| crystal | symmetry | system | functional | remark | result | experimental value |
|---|---|---|---|---|---|---|
| tetrachlorotitanium | P2_1/c, #14 | - | r2SCAN+rVV10 | - | length of lattice vector a 9.558 Å; unit cell dimension b 6.406 Å; unit-cell parameter c 9.577 Å; crystallographic angle β 102.05 deg | - |
| Eu3In2P4 | Pnnm, #58 | - | vdW-DF2 | - | computed bandgap 0.0 eV | band gap = 0.5 eV (approximate, from ln rho = Eg/2kT fit over 130-300 K, resistivity vs temperature) |
| niobium iron antimonide half-Heusler | - | - | RPBE | - | incompressibility 157 GPa | - |
| spinel mercury thioindate | - | geometry: r2SCAN | G₀W₀@r2SCAN, plus r2SCAN's shift by spin-orbit coupling | - | computed bandgap 1.5 eV | band gap = 2.0 eV (spinel) |
| KIn(TeO3)2 | Pnma, #62 | - | r2SCANh | - | computed min. direct gap 4.07 eV | - |
| magnesium chromite | Fd-3m, #227 | - | BLYP | - | enthalpy of formation -2.4 eV atom⁻¹ | formation enthalpy = -1784 kJ/mol, or -2.641 eV/atom (298.15 K, assessed experimental thermochemistry) |
| PbBiO2Cl | Cmcm, #63 | - | rev-vdW-DF2 | - | enthalpy of formation -1.4 eV atom⁻¹ | - |
| cubic caesium silver bismuth chloride | - | - | rVV10 | - | enthalpy of formation -1.5 eV atom⁻¹ | - |
| BaAg2SnS4 | I222, #23 | - | HSE06+D3 | - | enthalpy of formation -0.9 eV atom⁻¹ | - |
| α-germanium(II) selenide | Pnma, #62 | - | DFT (PBEsol) | - | ε_∞ 20.9 | - |
| rock-salt ZrC | Fm-3m | - | BEEF-vdW | - | enthalpy of formation -0.9 eV atom⁻¹ | formation enthalpy = -44 kcal/mol (NaCl type, 298 K) |
| half-Heusler HfNiSn | F-43m | - | OFR2 | - | length of lattice vector a 6.045 Å | a = 6.084 Å (diffraction) |
| delafossite CoPdO2 | R-3m | - | rev-vdW-DF2 | - | enthalpy of formation -1.0 eV atom⁻¹ | - |
| rock-salt HfC | Fm-3m | - | PET-MAD (a learned potential that was trained on r2SCAN), at its own relaxed structure and not DFT's | - | cell volume per atom 12 Å3/atom | - |
| alpha-potassium lutetium double tungstate | - | - | r2SCAN+D3 | without LO-TO splitting | highest phonon wavenumber at q = 0 (without LO–TO splitting) 944 cm⁻¹ | - |
| chrysoberyl (beryllium aluminium oxide) | - | - | PET-MAD, Reuss's bound at 300 K, on a structure that the potential relaxed and DFT didn't | - | incompressibility 211 GPa | bulk modulus = 240 GPa (chrysoberyl, single crystal, 298 K, adiabatic) |
| CrS | C2/c | - | rVV10 | in its own antiferromagnetic order | net magnetic moment μ 0.0 μ_B/atom | - |
| Ba2SmInTe5 | Cmc2_1, #36 | geometry from r2SCAN plus rVV10 nonlocal correlation | G₀W₀@PBE | 4f levels left out | computed min. direct gap 1.49 eV | - |
| CdI2-type hafnium(IV) telluride | - | - | r2SCAN+rVV10 | - | enthalpy of formation -1.0 eV atom⁻¹ | - |
| LiSrBO3 | P2_1/c, #14 | - | rVV10 | - | length of lattice vector a 6.534 Å; unit cell dimension b 6.723 Å; unit-cell parameter c 7.768 Å; crystallographic angle β 122.81 deg | a = 6.476, b = 6.684 Å (diffraction, on the paper's own axes) |
| cubic trivanadium silicide | - | - | r2SCAN+D3 | - | aggregate shear modulus 91.2 GPa; effective isotropic Young modulus Y 240 GPa; polycrystalline Poisson's ratio ν 0.314; elastic stiffness c11 351 GPa; elastic stiffness c12 146 GPa; elastic stiffness c13 146 GPa | Young's modulus = 213 GPa (ultrasonic), Poisson's ratio = 0.298, C11 = 287.3 GPa (A15, single crystal, 298 K), C12 = 120.9 GPa (A15, single crystal, 298 K) |
| cubic Laves phase GdFe2 | - | - | r2SCAN+D3 | - | net magnetic moment μ 1.1 μ_B/atom | saturation moment per atom = 1.2 μB (C15 Laves (MgCu2 type)) |
| cubic spinel cadmium indium oxide | - | - | DFT (PBEsol) | - | enthalpy of formation -1.5 eV atom⁻¹ | - |
| alpha-stannous selenide | - | - | BEEF-vdW | - | cell volume per atom 30 Å3/atom | SnSe (Fm-3m): volume = 27.27 Å³/atom (diffraction) |
| hcp Y | P63/mmc | - | BLYP | - | aggregate shear modulus 23.9 GPa; effective isotropic Young modulus Y 59.7 GPa; polycrystalline Poisson's ratio ν 0.248; elastic stiffness c11 71.1 GPa; elastic stiffness c12 23.3 GPa; elastic stiffness c13 22.6 GPa | shear modulus = 25.5 GPa (α), Young's modulus = 64.8 GPa (hcp), Poisson's ratio = 0.246 (hcp), C11 = 77.9 GPa (hexagonal, single crystal, 298 K, adiabatic), C12 = 29.3 GPa (hexagonal, single crystal, 75 K), C13 = 21 GPa (hcp, single crystal, 300 K) |
| Ba5(BO3)3F | Pnma, #62 | geometry: r2SCAN | HISS | - | computed min. direct gap 6.48 eV | optical gap = 5.42 eV (orthorhombic, Sr5(BO3)3F type, single crystal, 80 K, optical absorption) |
| rock-salt lanthanum mononitride | - | - | HSE06 hybrid DFT | - | enthalpy of formation -1.4 eV atom⁻¹ | formation enthalpy = -301.7 kJ/mol (298 K) |
| CaCuP2O7 | P21/c | - | HSE06 hybrid DFT | - | length of lattice vector a 5.246 Å; unit cell dimension b 8.079 Å; unit-cell parameter c 13.345 Å; crystallographic angle β 111.09 deg | - |
| palladium | Fm-3m, #225 | - | PBE+D3 | - | cell volume per atom 15 Å3/atom | volume = 14.75 Å³/atom (diffraction) |
| alpha-cobaltous iodide | P-3m1, #164 | r2SCAN+U+rVV10 relaxed structure | G₀W₀@r2SCAN with spin-orbit coupling | - | computed bandgap 2.2 eV | - |
| Bi2Hg3S2Cl8 | C2/m, #12 | - | r2SCAN, corrected for spin-orbit coupling | - | computed min. direct gap 2.86 eV | optical gap = 3.26 eV (at an unstated temperature, by optical measurement) |
| thorium(IV) oxide | Fm-3m, #225 | - | DFT-LDA | - | enthalpy of formation -4.3 eV atom⁻¹ | formation enthalpy = -1231 kJ/mol, or -4.253 eV/atom (fluorite, 298 K) |